DFT results

compound  symmetry  case  experimental value  functional  remark  result
HfSSe  P3m1, No. 156  two-dimensional (2D) nanosheet, 4-layer-thick film  -  LDA  -  theoretical smallest direct gap 1.464 eV
SnGe2N4  Imma  neutral Ge vacancy (6-fold site), 28-atom cell, from the pure elements  -  MACE-MPA-0 (machine-learned potential)  -  defect formation energy 5.04 eV
B1 indium nitride  -  (001) surface plane, slab thickness = 7.0 Å  -  PBEsol  -  work function 4.32 eV
AuMg3  P63/mmc  -  a = 4.63, c = 8.44 Å (DO_18)  PBE  -  lattice constant a 6.098 Å; lattice constant c 4.813 Å; density 5.782 g/cm³; mean distance to the nearest neighbour 2.948 Å; mean distance from Au to its 12 nearest neighbours 2.999 Å
MgZn3Si4N8  P1, No. 1  -  -  optB88-vdW  -  hole mass (harmonic mean over directions) 1.134 m_e
Al2PCl  Pmn2_1, No. 31  two-dimensional (2D) nanosheet, 2-layer-thick film  -  PBE+D3(BJ)  -  theoretical band gap 0.66 eV
BaCu2Se2  I4/mmm, No. 139  substitutional Br on the Se site, on 1 of 10 sublattice sites  undoped BaCu2Se2 (Pnma): band gap 1.63 eV (diffuse reflectance)  r2SCAN  -  theoretical widest gap near the Fermi level 1.063 eV; theoretical gap between filled and empty levels 0.000 eV
Ga2ScAlO6  P1  -  -  PBEsol  -  lattice constant a 6.159 Å; lattice constant b 6.330 Å; lattice constant c 6.652 Å; density 4.733 g/cm³; mean distance to the nearest neighbour 1.856 Å; mean distance from Al to its 4 nearest neighbours 1.840 Å
kieserite-type MgH2SeO5  -  neutral Mg-on-Se antisite, supercell of 36 atoms  -  HSE06@PBE  -  theoretical gap between filled and empty levels 2.976 eV; net spin moment of the cell 4 μB; largest spin moment on one atom 0.534 μB
Ti2O  -  (10-10) film, about 10 Å thick, with Co for the outermost Ti  -  PW91  -  net moment 0.15 μB per atom
NbVO5  Cm, No. 8  (010) surface plane, slab thickness = 3.7 Å  -  PBE0+D3(BJ)-ATM  -  theoretical band gap 4.58 eV
Rh2CoCu3Ni2  Fmm2, No. 42  -  -  PBE  -  volume 12.3 Å³ per atom
CsCl-type ruthenium monosilicide  -  neutral H interstitial defect, in the silicon-rich limit, using a cell of 32 atoms  -  PBE  -  defect formation energy 1.79 eV
Hf3S4Se2  C2/m, No. 12  -  -  PBE+D3(BJ)  doubtful  hole mass (harmonic mean over directions) 0.275 m_e
calcite-type GaBO3  R-3c  Si substituting for Ga, 1 in 8  -  MACE-MPA-0 (machine-learned potential)  -  substitution energy -1.25 eV
SrB6 (strontium hexaboride)  Pm-3m, No. 221  (110) surface plane, slab thickness = 8.9 Å  -  r2SCAN  -  mean distance to the nearest neighbour 1.871 Å; distance between the film's outermost nuclei 7.609 Å; shortest distance between two atoms 1.622 Å